Calculated properties

HSE06 predicts that InN has a calculated band gap of 0.71 eV. When it is measured, the band gap is 0.7 eV (approximate).
PBEsol with the coupling to phonons gives Pd$_2$SrKH$_4$ [#123] an electronic specific heat coefficient γ of 3.94 mJ/(mol K²).
r²SCAN gives Zn$_4$BaLi$_5$ [#166] a cell volume per atom of 20.3 Å³/atom.
r²SCAN gives Al$_2$ZnHf [#131] a mass per unit volume of 7.57 g cm⁻³, a cohesive energy per atom of 4.18 eV/atom and a N(E$_F$) of 0.228 per eV per atom.
HSE06 gives Ti$_2$Nd$_2$O$_7$ [#2] (remark: 4f levels left out) a calculated E$_g$^dir of 4.61 eV.
r²SCAN predicts that Na$_3$ScB$_2$O$_6$ [#58] has a magnetic moment of 0.00 μB per atom.
r²SCAN predicts that Lu4(BO3)2(CO3)3 [C2/c] has a signed distance to the hull of all other phases (positive above) of 31 meV atom⁻¹.
r2SCAN, for one domain at 0 K predicts that KDyTi2O6 [Pmc21] has an abs(d$_{33}$) of 17.8 pC/N.
PBEsol gives Ag$_2$Ca$_2$Li [#71] a cell volume per atom of 24.0 Å³/atom.
HSE06 gives Nb$_2$TiON$_4$ [#63] a calculated E$_g$^dir of 2.42 eV.
r2SCAN+D4 predicts that Mo$_2$WSe$_4$S$_2$ [#156] (remark: or more) has a maximum directional electron effective mass of 50 m0.
r2SCAN, from the optical spectrum predicts that BiTl$_2$Li [#225] has a plasma frequency of the Drude term of 2.02 eV.
r2SCAN+rVV10 gives PbRbSb [#44] a heat of formation of -0.40 eV/atom.
PBEsol predicts that SrGeH [#63] has a magnetic moment of 0.00 μB per atom.
r²SCAN predicts that Os$_2$NaO$_5$Cl$_2$ [#38] has a magnetic moment of 0.00 μB per atom.
r²SCAN predicts that Na4Pd3 [P6/mmm] has a cell volume per atom of 19.8 Å³/atom.
at 0 K, the Pockels tensor predicts that TaLiOF$_4$ [#62] has a max. clamped EO coefficient r$_{ij}$ of 0.00 pm/V, a maximum clamped n³r/ε (ε along the applied field) of 0.00 pm/V and a n³r^S in the optimum orientation of 0.0 pm/V.
r2SCAN+rVV10 gives Hg2InSe3Br [P1] a magnetic moment of 0.00 μB per atom.
PBEsol predicts that CuLaS$_2$ [#156] has a cell volume per atom of 21.8 Å³/atom. In experiments on CuLaS2 (P21/c), the volume is 20.86 Å³/atom (diffraction).
r²SCAN gives RhThH$_5$ [#187] a magnetic moment of 0.00 μB per atom.
r²SCAN predicts that PbZn4Te5 [P3m1] has a mass per unit volume of 6.09 g cm⁻³, a signed distance to the hull of all other phases (positive above) of 29 meV atom⁻¹ and a cohesive energy per atom of 2.53 eV/atom.
G0W0 with spin-orbit coupling gives InMg$_3$As$_3$ [#20] a calculated band gap of 1.47 eV.
linear response in r2SCAN gives CuZrHf [#129] a λ of 0.35.
r²SCAN gives Zn$_{14}$I$_2$O$_{21}$ [#162] a mass per unit volume of 6.01 g cm⁻³, a cohesive energy per atom of 3.41 eV/atom and a N(E$_F$) of 0.02 per eV per atom.
HSE06 predicts that Ba$_2$P$_2$Se$_6$ [#14] has a calculated band gap of 3.13 eV.
r2SCAN+rVV10 predicts that TlZnMoO$_5$H [#33] has a calculated band gap of 3.28 eV.
r2SCAN+rVV10 gives Ta$_2$KS$_4$ [#10] an energy width ΔE of the transparent range above the lowest plasmon resonance of 0.00 eV, a photon-energy span of the hyperbolic band of 1.53 eV, a CIELAB chroma C*$_{ab}$ of 34, a L* colour parameter of 66, an a* (redness/greenness) of 3 and a color coordinate b* of 34.
PBEsol predicts that SnHgSr [#186] has an e-ph-limited resistivity at 300 K, minimised over current direction of 56.52 μΩ·cm, a ratio of the resistivity along the least conductive direction to that along the most conductive of 1.83, a resistivity due to phonon scattering at 77 K, calculated with Ziman's formula of 14.51 μΩ·cm, a phonon-limited (1/ρ)(dρ/dT) at T = 300 K of 0.342 % per K, a Drude relaxation time at 300 K of 26.8 fs and a DFT-PBEsol intraband plasma frequency of 1.66 eV.
r²SCAN gives Nb$_2$NdCsO$_7$ [#123] a potential well depth ΔE of the polar state of 0.0 meV atom⁻¹ and a ferroelectric switching barrier of 0.0 meV atom⁻¹.
r2SCAN+rVV10 predicts that O3-ScNaO$_2$ has a magnetic moment of 0.00 μB per atom.
r²SCAN predicts that BiRh$_6$SbAs$_3$ [#187] has a magnetic moment of 0.00 μB per atom.
r2SCAN+rVV10 gives Hf$_3$N$_4$ [#166] a heat of formation of -1.87 eV/atom.